ilmenite-type LiTaO3 [R-3, No. 148] by DFT-PBEsol -> V/N 11.1 Å³/atom [experimental value: LiTaO3 (R3c): volume 10.57 Å³/atom (293 K, diffraction)]
Ga4AlP5 [Cm, No. 8], neutral P(i), 30-site supercell by DFT-PBE -> maximum host-atom displacement 1.099 Å
MnS2 [Fd-3m, No. 227] by MS2 -> average DOS within approximately ±0.4 eV of the Fermi level 0.180 states/eV per atom, largest atomic spin magnetic moment 2.840 Bohr magnetons [experimental value: MnS2 (pyrite, Pa-3): ordered moment 5 μB (for Mn)]
Bi2Sb2SeTe5, neutral Te(Bi) (next to 1 Se and 5 Te) in a sheet, 20-site supercell by DFT-PBE -> workfunction 4.64 eV
CaCd2As2 [P-3m1, No. 164] by DFT-PBEsol -> E_f -0.58 eV per atom
CsAsF6 (11-20) [R-3, No. 148], 7.4 Å slab by DFT-PBE (remark: doubtful: it includes the strain energy of another functional's geometry) -> E_surf 0.05 J m⁻²
α-SnSe [Pnma, No. 62], free-standing 2D crystal, 4-layer-thick film by DFT (LDA) -> CBM depth below vacuum 4.01 eV [experimental value: SnSe (orthorhombic (GeS-type, Pnma)): electron affinity 4.03 eV ((100) face, photoemission plus optical absorption)]
LaYO3 [P3m1, No. 156], neutral Vac(O) (12-fold site), 30 atoms per supercell, pure elements as reference by DFT-PBE -> energy of formation 6.14 eV
InS [P-6m2, No. 187], free-standing 2D crystal, 1L by HSE06+D3(BJ) -> calculated band-gap energy 2.84 eV [experimental value: bulk InS (orthorhombic, Pnnm): band gap 1.9 eV]
InSe (001) [Pnnm, No. 58], 6.2 Å slab by MACE-MPA-0+D3(BJ) (machine-learned potential) -> E_surf 0.65 J m⁻²
GaHg [P213], (001) surface, 11.4 Å film by DFT-PBE -> E_surf 0.05 J m⁻²
dhcp Al [P63/mmc], (0001) surface, 6.9 Å film by DFT-PBE (remark: doubtful: it includes the strain energy of another functional's geometry) -> E_surf 0.78 J m⁻² [experimental value: Al (Fm-3m): mean surface energy 1.08 J/m² (polycrystal)]
In3GaTeSe3 [P3m1, No. 156] by MACE-MPA-0+D3(BJ) (machine-learned potential) -> C44 8.95 GPa
In2SbAs [P-4m2, No. 115] by DFT-PBE -> V/N 33.0 Å³/atom
ZrTi3Te4P2, neutral Vac(P) (next to 4 Ti and 2 Zr) in a sheet, 20 atoms per supercell, pure elements as reference by DFT (LDA) (remark: doubtful: it includes the strain energy of another functional's geometry) -> energy of formation 4.22 eV
rutile CrO2 [P42/mnm] by AM05 -> average DOS within approximately ±0.4 eV of the Fermi level 0.353 states/eV per atom, spin polarization P close to the Fermi level 93.39 %, largest atomic spin magnetic moment 2.089 Bohr magnetons
InGa5AsP2Sb3 [Cm, No. 8] by DFT-PBE -> D_calc 5.010 g/cc, avg. NN distance r_NN 2.512 Å, a 14.00 Å, b 4.228 Å, lattice constant c 11.94 Å, interaxial angle β in the conventional cell 115.1 deg
InSbSeTe2 [R3m, No. 160], free-standing 2D crystal, 3-layer-thick film by r2SCAN+D3(BJ) -> electron effective mass 0.30 m_e
GeSi3O8 [Pmmm], neutral Si vacancy (site 3 of 3), 36-atom cell, from the pure elements by DFT-PBEsol -> energy of formation 14.26 eV
TiMo (100) [Cmmm, No. 65], 7.9 Å slab by DFT-PBE -> workfunction 3.63 eV
Au2SO4 [Fddd, No. 70], free-standing 2D crystal, 2-layer-thick film by r2SCAN+rVV10 -> CBM depth below vacuum 4.17 eV
LiFeP (100) [P4/nmm, No. 129], 9.1 Å slab by DFT (LDA) (remark: doubtful) -> average DOS within approximately ±0.2 eV of the Fermi level 0.694 states/eV per atom
HgCd2S2Se [P3m1, No. 156] by MACE-MPA-0 (machine-learned potential) -> E_f -0.47 eV per atom
Si2WGeO8 [I-42m, No. 121] by RPBE (remark: doubtful: it includes the strain energy of another functional's geometry) -> energy relative to the composition-weighted average of SiGeO4 and SiWO4 in their P-4m2 forms -19.13 meV/atom